{"compound": "rutile GeO2", "space_group": "P42/mnm", "method": "DFT-r2SCAN", "E_form [eV/atom]": -1.8, "experimental value": "formation enthalpy -580.1 kJ/mol (298.15 K)"}
{"compound": "Ti6ZnAl", "space_group": "Fm-3m", "method": "DFT-r2SCAN", "mass density [g cm⁻³]": 4.81, "energy above the convex hull of competing phases [meV per atom]": 15, "cohesive energy per atom [eV/atom]": 4.34, "Fermi-level density of states [per eV per atom]": 0.82}
{"compound": "P4/nmm PbBrF(001) on P42/ncm AuI(001), fit 2", "method": "r2SCAN+rVV10", "interface separation energy [J/m^2]": 0.177, "shortest interfacial contact distance [Å]": 3.61, "interface dipole barrier [eV]": 0.0562}
{"compound": "I41/amd YSi2(101)/P63mc GaN(11-20) interface", "method": "r2SCAN+rVV10", "shortest interfacial contact distance [Å]": 1.79, "interface dipole barrier [eV]": -0.599}
{"compound": "Fm-3m CaS(100)/C2/m Al2O3(100) stack", "method": "r2SCAN+rVV10 with HSE06 band edges", "valence band offset ΔEv (positive if lower in Al2O3) [eV]": 2.76, "conduction band offset ΔEc (positive if lower in Al2O3) [eV]": -0.481}
{"compound": "Ga0.75In0.25N/Ga0.5Al0.5N interface grown on ZnO(0001)", "method": "HSE06 with spin–orbit coupling", "conduction band offset ΔEc (positive if lower in Ga0.75In0.25N) [eV]": 1.12, "calculated energy gap of Ga0.75In0.25N [eV]": 2.29, "calculated energy gap of Ga0.5Al0.5N [eV]": 3.86}
{"compound": "rhombohedral HfTiC2", "space_group": "R-3m", "method": "DFT-r2SCAN", "mass density [g cm⁻³]": 9.17, "energy above the convex hull of competing phases [meV per atom]": 47, "cohesive energy per atom [eV/atom]": 7.55, "Fermi-level density of states [per eV per atom]": 0.12}
{"compound": "monoclinic AgTi2NbTe6", "space_group": "C2/m", "method": "DFT-r2SCAN", "E_form [eV/atom]": -0.6}
{"compound": "P-3m1 SrMg2Bi2(0001)/P-3m1 CaMg2Bi2(0001) interface, coincidence cell 2", "method": "r2SCAN+rVV10", "interface separation energy [J/m^2]": 1.28, "shortest interfacial contact distance [Å]": 2.96, "interface dipole barrier [eV]": -0.0707}
{"compound": "P-31m Li2ZrF6(10-10)/P63mc AlN(10-10) stack", "method": "r2SCAN+rVV10 with HSE06 band edges", "valence band offset ΔEv (positive if lower in AlN) [eV]": -5.56, "conduction band offset ΔEc (positive if lower in AlN) [eV]": -2.22}
{"compound": "Fm-3m Li3Sb(110)/P213 OsSi(110) stack", "method": "r2SCAN+rVV10 with HSE06 band edges", "valence band offset ΔEv (positive if lower in OsSi) [eV]": -0.601, "conduction band offset ΔEc (positive if lower in OsSi) [eV]": -0.367}
{"compound": "ScSi deposited on AlGaAs2(110)", "method": "r2SCAN with HSE06 band edges", "remark": "this method failed a lab check: a barrier's change between two contacts on one III–V crystal; this method failed a lab check: a barrier's change between two nitrides or other such compounds on Si or Ge", "ΦBn [eV]": 0.589, "ΦBp [eV]": 1.15}
{"compound": "F-43m SiGe(110)/P21/m PbTi3O7(100) stack", "method": "r2SCAN+rVV10 with HSE06 band edges", "valence band offset ΔEv (positive if lower in PbTi3O7) [eV]": 2.80, "conduction band offset ΔEc (positive if lower in PbTi3O7) [eV]": 0.525}
{"compound": "TaSi2 deposited on AlGaAs2(001)", "method": "r2SCAN with HSE06 band edges", "remark": "this method failed a lab check: a barrier's change between two contacts on one III–V crystal; this method failed a lab check: a barrier's change between two nitrides or other such compounds on Si or Ge", "ΦBn [eV]": 0.806, "ΦBp [eV]": 0.933}
{"compound": "monoclinic TaW4", "space_group": "C2/m", "method": "DFT-r2SCAN", "E_form [eV/atom]": -0.1}
{"compound": "C2/m NbAs2(20-1)/Fm-3m MgO(100) interface", "method": "r2SCAN+rVV10 with HSE06 band edges", "remark": "this method failed a lab check: a barrier's change between two metals on one substrate", "ΦBn [eV]": 4.95, "ΦBp [eV]": 1.74}